- cubic RbNiF3 in Pm-3m: DFT (HSE06) HSE06 generalized Kohn–Sham gap underlying the G₀W₀ calculation 6.17 eV
- BaV4O9 in P2/c: r2SCAN+U maximum local magnetic moment 0.80 μB, spontaneous magnetization 0.00 T, energy of the lowest non-ferromagnetic order relative to the ferromagnetic state -2 meV per magnetic atom
- Rb2CrO3 in Cmcm: r2SCAN+U density 3.77 g cm⁻³, energy relative to competing phases 51 meV atom⁻¹
- NiCrF6 in I4/m: r2SCAN+U magnetization M 0.50 μ_B/atom
- chalcopyrite NaPN2 in I-42d: DFT (r2SCAN) enthalpy of formation -0.77 eV atom⁻¹
- Li6NBr3 in Fm-3m: r2SCAN+rVV10 density 2.78 g cm⁻³, energy relative to competing phases 60 meV atom⁻¹, cohesion energy 3.08 eV atom⁻¹
- PbTa2O6 in P-31m: hybrid DFT (HSE06) magnetization M 0.00 μ_B/atom
- Pd2(OH)F3 in P2_1: DFT (r2SCAN) density 5.73 g cm⁻³, energy relative to competing phases 64 meV atom⁻¹, cohesion energy 3.47 eV atom⁻¹
- ZnFe3O4 in P42/mmc: r2SCAN+U maximum altermagnetic splitting ΔE_max 1.66 eV, average altermagnetic spin splitting 0.514 eV, E(lowest non-altermagnetic order) − E(lowest altermagnetic order) 0.3 meV per magnetic atom
- Mg3CoO4 in Pm-3m: PBE+U magnetization M 0.00 μ_B/atom
- YZnSi in I-4m2: DFT (r2SCAN) enthalpy of formation -0.69 eV atom⁻¹
- Na2AgBr3 in P-3m1: PBEsol, harmonic softest optical mode frequency at q = 0 in GGA-PBEsol (negative if unstable) 28 cm^-1, PBEsol wavenumber of the highest mode at q = 0 with no LO-TO correction 204 cm^-1, lowest cell-doubling zone-boundary phonon frequency from PBEsol (imaginary frequencies given as negative) 14 cm^-1, largest imaginary phonon frequency from PBEsol (shown as negative, 0 if none) 0 cm^-1, PBEsol highest phonon frequency ω_max 207 cm^-1, average phonon wavenumber in GGA-PBEsol 99 cm^-1
- Na2TiCl4 in Pbam: r2SCAN+U+rVV10 mean atomic volume 22.3 Å3/atom [observed: volume 22.92 Å³/atom (diffraction)]
- Be3Al4O9 in Cm: DFT (r2SCAN) shear modulus 144 GPa, Young's modulus of elasticity 350 GPa
- Mg4NiS5 in R-3m: DFT (r2SCAN) (remark: the magnetic order is undecided) magnetization M 0.20 μ_B/atom
- ordered Sn0.5Ge0.5Te in Pm: r2SCAN+rVV10 density 6.15 g cm⁻³, cohesion energy 3.28 eV atom⁻¹